formula & space group & system & measured & method & remark & result \\
\hline
trigonal Na$_{2}$CdSTe & P3m1 & Al-on-Cd substitution (Al$_\text{Cd}$), 1/9 substitution & - & HSE06 & - & theoretical widest gap near the Fermi level 2.091 eV; theoretical gap between filled and empty levels 0.000 eV \\
stannite-type Cu$_{2}$CdSnTe$_{4}$ & - & Fe-on-Cu substitution (Fe$_\text{Cu}$), 25% Fe-doped & - & r²SCAN & doubtful: the moment doesn't fit the electron count, so bands are partly filled on this k-mesh & theoretical widest gap near the Fermi level 0.248 eV; theoretical gap between filled and empty levels 0.000 eV \\
orthorhombic V$_{2}$O$_{5}$ & Pmmn & As-on-O substitution (As$_\text{O}$) (1-fold site), 1/20 substitution & undoped V2O5 (Pmmn): band gap = 2.35 eV & PBE0-1/3 & doubtful: the k-mesh, or the interpolation on it, may be too coarse & theoretical widest gap near the Fermi level 1.852 eV; theoretical gap between filled and empty levels 1.852 eV \\
fergusonite LuNbO4 & C2/c & - & - & optB86b-vdW & - & theoretical widest gap near the Fermi level 3.672 eV; theoretical gap between filled and empty levels 3.672 eV \\
CsVCl6 & F-43m & Ge substituting for V, 1 in 4 & - & HSE06 & - & theoretical widest gap near the Fermi level 1.772 eV; net spin moment of the cell 1 μB; largest spin moment on one atom 0.121 μB \\
monoclinic ordered Sc$_{0.125}$Ga$_{0.625}$Al$_{0.25}$N & Cm & Si-on-Ga substitution (Si$_\text{Ga}$) (site 5 of 5), 1/10 substitution & - & mBEEF & - & theoretical widest gap near the Fermi level 2.774 eV; theoretical gap between filled and empty levels 0.000 eV \\
hexagonal CuF$_{3}$ & P6$_{3}$22 & Ag-on-Cu substitution (Ag$_\text{Cu}$), 1/6 substitution & - & HSE06 & doubtful: the k-points may have missed a band edge, or a crossing of bands & theoretical widest gap near the Fermi level 0.689 eV \\
trigonal GeSb$_{4}$STe$_{6}$ & P$\bar{3}$m1 & Pb-on-Sb substitution (Pb$_\text{Sb}$) (next to 6 Te), 1/12 substitution & - & HSE06 & - & theoretical widest gap near the Fermi level 0.291 eV; theoretical gap between filled and empty levels 0.000 eV \\
cubic NaYCo$_{4}$O$_{8}$ & F$\bar{4}$3m & Mn-on-Co substitution (Mn$_\text{Co}$), 1/8 substitution & - & HSE06 & doubtful & theoretical widest gap near the Fermi level 1.944 eV \\
ZrTeS$_{4}$ & - & Br-on-S substitution (Br$_\text{S}$) (next to 2 Te and 1 Zr) in a sheet, 1/48 substitution & - & HSE12s & doubtful: the cells may differ in a second way, such as a distortion that only some of them made, so their differences needn't come from the stated change & theoretical widest gap near the Fermi level 1.611 eV \\
monoclinic Mg$_{3}$SeTe$_{2}$ & Cc & - & - & PBEsol & - & theoretical widest gap near the Fermi level 2.209 eV; theoretical gap between filled and empty levels 2.209 eV \\
chalcopyrite ZnSiAs$_{2}$ & - & Nb-on-Zn substitution (Nb$_\text{Zn}$), 25% Nb-doped & undoped ZnSiAs2 (I-42d): band gap = 1.74 eV & HSE06 & - & theoretical widest gap near the Fermi level 0.636 eV; theoretical gap between filled and empty levels 0.000 eV \\
monoclinic ordered Hf$_{0.25}$Ti$_{0.75}$O$_{2}$ & Cm & - & - & WC & - & theoretical widest gap near the Fermi level 2.248 eV; theoretical gap between filled and empty levels 2.248 eV \\
β-GaSe & P6$_{3}$/mmc & Cr-on-Ga substitution (Cr$_\text{Ga}$), 1/16 substitution & undoped GaSe (P63/mmc): band gap = 2.0 eV & HSE06+D3(BJ) & doubtful & theoretical widest gap near the Fermi level 0.605 eV; net spin moment of the cell 3 μB; largest spin moment on one atom 3.481 μB \\
In5Ga3Te4Se4 & Pm & S substituting for Te (site 4 of 4), 1 in 8 & - & HSE06+D3(BJ) & doubtful & theoretical widest gap near the Fermi level 1.010 eV \\
triclinic AlSeO$_{4}$F & P$\bar{1}$ & neutral native F interstitial (F$_\text{i}$), cell size N$_{atoms}$ = 28 & - & HSE06 & - & theoretical widest gap near the Fermi level 3.187 eV; theoretical gap between filled and empty levels 3.187 eV; net spin moment of the cell 1 μB; largest spin moment on one atom 0.637 μB \\
Cu3PS4 & I-42m & - & - & evGW0@PBEsol & - & theoretical widest gap near the Fermi level 1.797 eV; theoretical gap between filled and empty levels 1.797 eV \\
AlSCl & C2/m & - & - & vdW-DF-cx & - & theoretical widest gap near the Fermi level 3.712 eV; theoretical gap between filled and empty levels 3.712 eV \\
orthorhombic BaYCuTe$_{3}$ & Cmcm & Zn-on-Cu substitution (Zn$_\text{Cu}$), 16.7% Zn-doped & - & HSE06 & - & theoretical widest gap near the Fermi level 1.207 eV; theoretical gap between filled and empty levels 0.000 eV \\
K2Cu3Ge5O14 & P-1 & - & - & r2SCANh & - & theoretical widest gap near the Fermi level 2.841 eV; theoretical gap between filled and empty levels 2.841 eV; largest spin moment on one atom 0.734 μB \\
wolframite-type GaTaO$_{4}$ & P2/c & Rh-on-Ta substitution (Rh$_\text{Ta}$), 1/4 substitution & undoped GaTaO4 (P2/c): band gap = 4.61 eV (powder, diffuse reflectance) & HSE06 & - & theoretical widest gap near the Fermi level 1.832 eV; theoretical gap between filled and empty levels 1.409 eV; net spin moment of the cell 2 μB; largest spin moment on one atom 0.837 μB \\
trigonal ordered MoS$_{1.5}$Te$_{0.5}$ & P$\bar{3}$m1 & - & - & r2SCAN+D3(BJ) & - & theoretical widest gap near the Fermi level 0.302 eV; theoretical gap between filled and empty levels 0.302 eV \\
Cd2SnSi2O8 & C2/m & neutral Sn interstitial, 26-atom cell & - & HSE06 & - & theoretical widest gap near the Fermi level 2.936 eV; theoretical gap between filled and empty levels 2.936 eV \\
triclinic Rb$_{2}$AgAsS$_{4}$ & P$\bar{1}$ & Cl-on-S substitution (Cl$_\text{S}$) (site 3 of 4), 1/16 substitution & - & B3LYP & - & theoretical widest gap near the Fermi level 1.627 eV; theoretical gap between filled and empty levels 1.627 eV; net spin moment of the cell 1 μB; largest spin moment on one atom 0.206 μB \\
monoclinic NiV$_{2}$O$_{6}$ & C2/c & neutral native O interstitial (O$_\text{i}$), cell size N$_{atoms}$ = 36 & - & LDA & - & theoretical widest gap near the Fermi level 0.639 eV; theoretical gap between filled and empty levels 0.639 eV \\
tetragonal Rb$_{2}$SiH$_{5}$F & I4mm & - & - & AM05 & - & theoretical widest gap near the Fermi level 2.754 eV; theoretical gap between filled and empty levels 2.754 eV \\
rhombohedral ZnSnO$_{3}$ & R32 & Ge-on-Sn substitution (Ge$_\text{Sn}$), 25% Ge-doped & undoped ZnSnO3 (R-3): optical gap = 3.7 eV (at an unstated temperature, by optical absorption) & PBEsol & - & theoretical widest gap near the Fermi level 1.196 eV; theoretical gap between filled and empty levels 1.196 eV \\
2H delafossite CuAlO$_{2}$ & - & Mn-on-Al substitution (Mn$_\text{Al}$), 1/8 substitution & - & DD-r2SCANH & doubtful: the run may have ended in a false, metastable or unconverged electronic or spin state & theoretical widest gap near the Fermi level 1.692 eV; theoretical gap between filled and empty levels 1.692 eV \\
GeSi5 & R3 & neutral Si-on-Ge antisite (site 1 of 2), 48-atom cell & - & DD-r2SCANH & - & theoretical widest gap near the Fermi level 0.972 eV; theoretical gap between filled and empty levels 0.972 eV \\
monoclinic Sn$_{2}$Ge$_{5}$Se$_{2}$Te$_{5}$ & Cm & S-on-Se substitution (S$_\text{Se}$) (next to 6 Ge), 1/6 substitution & - & r²SCAN & - & theoretical widest gap near the Fermi level 0.541 eV; theoretical gap between filled and empty levels 0.541 eV \\
monoclinic ordered In$_{0.4}$Al$_{0.6}$P$_{0.4}$As$_{0.6}$ & Cm & neutral P vacancy (V$_\text{P}$) (next to 2 Al and 2 In), cell size N$_{atoms}$ = 30 & - & r²SCAN & doubtful & theoretical widest gap near the Fermi level 0.900 eV \\
rhombohedral Mg$_{3}$Zn$_{4}$Se$_{7}$ & R3m & - & - & HSE06 & - & theoretical widest gap near the Fermi level 2.656 eV; theoretical gap between filled and empty levels 2.656 eV \\